First-principles data

We ran DFT-PBEsol on MoNbN2 (P-6, #174) (-1% uniaxial strain along [11-20]) and found that its lattice constant c is 5.747 Å, its density is 8.290 g/cm³, its mean distance to the nearest neighbour is 2.037 Å, its shortest distance from Nb to its first shell of neighbours is 2.007 Å, its longest distance from Nb to its first shell of neighbours is 2.151 Å and its mean transverse strain is 0.366 %.
Experiment gives SiO2 (P42/mnm) an optical gap of 8.75 eV (single crystal, 290 K, optical absorption threshold). When stishovite (SiO2) (P42/mnm, #136) is calculated with HSE03, the theoretical band gap is 6.95 eV.
When HFeS2 (P-1, #2) (at 6 GPa) is calculated with DFT-PBEsol, the theoretical band gap is 0.00 eV.
When Cr2VHf4N7 (C2/m, #12) is calculated with MACE-MPA-0 (machine-learned potential), the lowest optical phonon at the zone centre (negative if imaginary) is 100.1 cm⁻¹.
We ran DFT-PBE on AlCo8Ta3 (R3m, #160) and found that its net moment is 0.29 μB per atom.
When CoCu (C2/m) (C2/m order) is calculated with DFT-PBE, the volume is 11.4 Å³ per atom.
We ran PET-OMat-S (machine-learned potential) on AlGaTa6 (Pm-3, #200) and found that its lowest optical phonon at the zone centre (negative if imaginary) is 67.29 cm⁻¹.
Experimentally, CoK3F6 (Fm-3m) has a = 8.55 Å (cubic) and a density of 3.11 g/cm³ (cubic). We ran DFT-PBEsol on CoK3F6 (Fm-3m, #225) and found that its lattice constant a is 8.726 Å, its density is 2.901 g/cm³, its mean distance to the nearest neighbour is 2.203 Å, its shortest distance from Co to its first shell of neighbours is 1.912 Å and its longest distance from Co to its first shell of neighbours is 1.912 Å.
When La2OSe2 (Pnma) is calculated with hybrid DFT (HSE06), the theoretical smallest direct gap is 2.526 eV.
We ran DFT-PBEsol on a freestanding sheet of VPBr (-1% biaxial strain in its plane) (remark: doubtful) and found that its net moment is 0.13 μB per atom.
When ReZnPb2O6 (Fm-3m, #225) (on the lattice of Ba2ZnReO6) is calculated with DFT-PBE, the net moment is 0.07 μB per atom.
We ran DFT (LDA) on MgGeN2 (P3m1, #156) (remark: doubtful) and found that its hole mass (harmonic mean over directions) is 0.503 m_e.
We ran rev-vdW-DF2 on GaGeN2 (P63/mmc, #194) and found that its density of states within about 0.2 eV of the Fermi level is 0.351 states/eV per atom.
When CaRu2ZrO6 (R32) (at 10 GPa) is calculated with DFT-PBEsol, the net moment is 0.17 μB per atom.
When HfZrPt4 (F-43m) is calculated with DFT-PBEsol, the density of states within about 0.2 eV of the Fermi level is 0.593 states/eV per atom.
When In3GaSe3S (P3m1) (-1.6% biaxial strain in the (0001) plane) is calculated with PBE+D3(BJ), the hole mass (harmonic mean over directions) is 0.219 m_e, the energy relative to the unstrained cell is 4.371 meV/atom and the mean in-plane stress, positive in tension is -1.500 GPa.
When Pd6TaSc (P4/mmm, #123) (-1.5% uniaxial strain along [110]) is calculated with DFT-PBE (remark: doubtful), the density of states within about 0.2 eV of the Fermi level is 0.230 states/eV per atom.
We ran MACE-MPA-0 (machine-learned potential) on Ga4InSb5 (I-4, #82) and found that its energy of formation is -0.15 eV per atom.
When TiSnPb2O6 (P4mm, #99) is calculated with r2SCAN+rVV10, the energy of formation is -2.13 eV per atom.
We ran SCAN on SnPb4S3Te2 (I4mm, #107) (remark: doubtful: it includes the strain energy of another functional's geometry) and found that its energy of formation is -0.42 eV per atom.
We ran DFT-PBEsol on NiPtMnFe (Pmmm, #47) (remark: not the ground state) and found that its net moment is 1.38 μB per atom.
We ran DFT-PBEsol on Fe2LiNaP2 (P4mm, #99) (+1% biaxial strain in the (001) plane, other dimensions held) and found that its density of states within about 0.2 eV of the Fermi level is 0.434 states/eV per atom, its energy relative to the unstrained cell is 1.824 meV/atom and its mean in-plane stress, positive in tension is 2.043 GPa.
When TiHfBr5Cl3 (P1, #1) (-3% biaxial strain in the (001) plane) is calculated with PBE+D3(BJ), the energy relative to the unstrained cell is 5.872 meV/atom and the mean in-plane stress, positive in tension is -1.050 GPa.
We ran HSEsol on infinite-layer CoCaO2 (P4/mmm, #123) and found that its net moment is 0.63 μB per atom.